Simulation summary

crystal; space group; system; functional; average volume per atom [Å3/atom]; expt.
WTa2S6; No. 8; (001) plane strained biaxially by +0.75%; PBE+D3(BJ); 18; -
ScGaO3; No. 8; -; DFT (PBEsol); 11; -
titanium monoxide; No. 189; -; MACE-MPA-0 (machine-learned potential); 10; TiO (Fm-3m): volume = 9.11 Å³/atom (diffraction)
ordered Ge0.3Si0.7; No. 44; (001) plane strained biaxially by -0.8%; PET-MAD-S 1.6 (machine-learned potential); 21; -
Zr2CSi; No. 59; under 4.5 GPa pressure; PET-OMat-S (machine-learned potential); 16; -
SnGeSSe; P21/m; -; rev-vdW-DF2; 24; -
Hf3P2S3; No. 189; (0001) plane strained biaxially by -0.5%; DFT (PBE); 19; -
monoclinic AlGaO3; -; (001) plane strained biaxially by -3%; PET-OMat-S (machine-learned potential); 10; -
SnZrSr2O6; No. 83; (110) plane strained biaxially by +0.5%; rigid-ion Morse (force field); 14; -
BiSbSe3; No. 160; -; SevenNet-l3i5+D3(BJ) (machine-learned potential); 27; -
Nb2CSi; R-3m; -; PET-MAD-S 1.6 (machine-learned potential); 14; -
cesium oxide; No. 166; under uniaxial strain of +1.5% in the [1-100] direction; DFT (PBE); 40; unstrained Cs2O (R-3m): volume = 33.10 Å³/atom (diffraction)
MgZnS2; Cm; -; DFT (r2SCAN); 21; -
GeSnO3; No. 38; -; DFT (r2SCAN); 13; -
BiHg2Br; No. 160; -; PET-MAD-S 1.6 (machine-learned potential); 37; -
GeZrSi2O8; No. 119; -; MACE-MPA-0 (machine-learned potential); 10; -
Ga2AlP3; Cm; -; DFT (PBEsol); 20; -
GeHfO3; No. 38; -; DFT (r2SCAN); 14; -
cubic zinc telluride; -; -; revPBE+D3(BJ); 28; volume = 28.08 Å³/atom (diffraction)
CuPt-type In0.5Ga0.5P; -; (0001) plane strained biaxially by +0.75%; GFN1-xTB (tight binding); 24; -
lithium osmate; No. 167; (0001) plane strained biaxially by +3%; DFT (PBEsol); 10; -
ordered Mg0.5Zn0.5O; No. 123; under uniaxial strain of +1% in the [100] direction; PET-OMAD-S (machine-learned potential); 10; -
H2CdSiO4; No. 6; -; DFT (PBEsol); 8; -
alpha-SnO; P4/nmm; -; r2SCAN+rVV10; 17; volume = 17.46 Å³/atom (diffraction)